Computed values

Crystal, Space group, System, Functional, Result, measured
platinum disulphide, #186, -, r²SCAN+D3(BJ), mass per unit volume 7.491 g/cm³; average nearest-neighbor distance ⟨dNN⟩ 2.385 Å; lattice parameter a 3.537 Å; length of lattice vector c 10.61 Å; mean Pt–neighbor distance (6 nearest neighbors) 2.385 Å, PtS2 (P-3m1): density 7.66 g/cm³ (298 K)
HfCo2Ag, P4/mmm, -, r2SCAN meta-GGA, "mass per unit volume 11.87 g/cm³; average nearest-neighbor distance ⟨dNN⟩ 2.668 Å; lattice parameter a 4.004 Å; length of lattice vector c 3.526 Å; ⟨dNN⟩ (Ag site, 12-fold coordination) 2.722 Å", -
LiNbO3-type ZnTiO3, R3c, -, r2SCAN meta-GGA, "mass per unit volume 5.221 g/cm³; average nearest-neighbor distance ⟨dNN⟩ 1.889 Å; lattice parameter a 5.083 Å; length of lattice vector c 13.75 Å; ⟨dNN⟩ (Ti site, 6-fold coordination) 1.990 Å", "a = 5.095, c = 13.718 Å (powder X-ray diffraction); ZnTiO3 (R-3): density 5.16 g/cm³"
α-elemental tin, #227, -1% uniaxial strain along [110], r2SCAN meta-GGA, mass per unit volume 5.594 g/cm³; average nearest-neighbor distance ⟨dNN⟩ 2.836 Å; minimum distance from Sn to its nearest neighbors 2.836 Å; longest Sn–X distance (X = first-shell neighbor) 2.843 Å; average strain perpendicular to the loading direction 0.242 %, "unstrained Sn (grey, Fd-3m): density 5.76 g/cm³ (298 K)"